Calculated properties

According to GGA-PBEsol, hcp Ti (at 1.5 GPa) has a resistivity from phonons at 300 K (in the basal plane) of 51.22 μΩ cm, a resistivity from phonons at 300 K (along c) of 48.76 μΩ cm, an electron-phonon coupling constant λ of 0.645 and an electrons' mean free path at 300 K of 2.583 nm. When Ti (P63/mmc) at ambient pressure is measured, the resistivity is 48 μΩ cm (single crystal, along c, 273 K) and the electron–phonon coupling constant is 0.38 (by McMillan's formula, from Tc and Debye temperature, mu* = 0.13). When Ti (hexagonal, P63/mmc) at ambient pressure is measured, the resistivity is 45.4 μΩ cm (single crystal, in the basal plane, 298 K).
According to GGA-PBEsol, antifluorite Li2Se has a lowest optical phonon at the zone centre (negative if imaginary) of 288.1 cm⁻¹, a mean lattice thermal conductivity at 300 K of 11.10 W/(m K) and a mean lattice thermal conductivity at 300 K with a single isotope of each element of 12.14 W/(m K).
At the GGA-PBEsol level, NbAlC (niobium aluminum carbide) (space group P4/nmm, #129) shows a lowest optical phonon at the zone centre (negative if imaginary) of 123.9 cm⁻¹.
At the GGA-PBEsol level, TaVWC2 (tantalum vanadium tungsten carbide) (space group R3m, #160) shows a lowest optical phonon at the zone centre (negative if imaginary) of 99.89 cm⁻¹, a resistivity from phonons at 300 K (in the basal plane) of 40.51 μΩ cm, a resistivity from phonons at 300 K (along c) of 24.66 μΩ cm, an electron-phonon coupling constant λ of 0.929 and an electrons' mean free path at 300 K of 2.617 nm.
According to GGA-PBEsol, Ti2CN (space group P4/mmm, #123) has an elastic constant C13 of 126.6 GPa, an elastic constant C33 of 596.6 GPa, an elastic constant C44 of 199.4 GPa, a Poisson's ratio (Hill average) of 0.200, a longitudinal speed of sound in a polycrystal of 10.39 km/s and a transverse speed of sound in a polycrystal of 6.362 km/s. When Ti2CN (alloy, Fm-3m) is measured, the Poisson's ratio is 0.17 (sound velocity).
At the GGA-PBEsol level, Ti2Mo (space group P-3m1) (on the lattice of W2Mo) shows a resistivity from phonons at 300 K (in the basal plane) of 54.27 μΩ cm, a resistivity from phonons at 300 K (along c) of 27.74 μΩ cm, an electron-phonon coupling constant λ of 0.966 and an electrons' mean free path at 300 K of 2.099 nm.
At the GGA-PBEsol level, alpha-cristobalite SiO2 (space group P41212, #92) shows a transverse speed of sound in a polycrystal of 4.225 km/s and an elastic Debye temperature of 545.5 K. In experiments on it, the Debye temperature is 475 K (cristobalite, low-temperature limit). In experiments on SiO2 (amorphous), the transverse speed of sound is 3.76 km/s.
According to PET-OMAD-S (machine-learned potential), fluorite-type PtAl2 (space group Fm-3m) (+3% biaxial strain in the (110) plane) has an energy relative to the unstrained cell of 14.81 meV/atom and a mean in-plane stress, positive in tension of 3.653 GPa.
According to GGA-PBEsol, Pt2Si3 (space group P-3m1) has a density of states within about 0.2 eV of the Fermi level of 0.433 states/eV per atom, a Drude plasma energy (mean over directions) of 6.828 eV, a Drude plasma energy (in the basal plane) of 7.219 eV, a Drude plasma energy (along c) of 5.969 eV, a resistivity times mean free path, ρλ (mean over directions) of 9.229 10⁻¹⁶ Ω m² and a resistivity times mean free path, ρλ (in the basal plane) of 8.443 10⁻¹⁶ Ω m².
At the r²SCAN level, NbSiAs (space group P4/nmm, #129) shows a volume of 16.2 Å³ per atom. In experiments on it, the volume is 16.04 Å³/atom (diffraction).
At the PBE+SOC level, B2 VRu (space group Pm-3m, #221) shows a density of states within about 0.2 eV of the Fermi level of 1.643 states/eV per atom and a mean Fermi velocity of 2.907 10⁵ m/s.
At the vdW-DF2 level, RhAl3 (space group P-6m2) (remark: without LO-TO splitting) shows a highest zone-center phonon of 311 cm⁻¹.
At the GGA-PBEsol level, AgInSe2 (silver indium selenide) (space group R-3m, #166) (remark: without LO-TO splitting) shows a highest zone-center phonon of 165 cm⁻¹. Experiment gives AgInSe2 (I-42d) a highest zone-centre phonon of 219 cm⁻¹ (single crystal, polarised far-infrared reflectivity at room temperature).
At the GW (G0W0 from PBE) level, zinc-blende BeSe (space group F-43m) (at 6 GPa) shows a calculated band gap of 3.58 eV. Measurements on BeSe (adamantine, F-43m) at ambient pressure find a band gap of 4.3 eV (300 K).
According to GGA-PBEsol, ZnSe (space group Fm-3m) has a formation energy of -0.41 eV per atom. In experiments on ZnSe (F-43m), the formation enthalpy is -163 kJ/mol (298 K).
At the GGA-PBEsol level, Rb (space group Im-3m, #229) shows a bulk modulus of 3 GPa. As measured, it has a bulk modulus of 2.61 GPa (isothermal, diamond anvil cell XRD).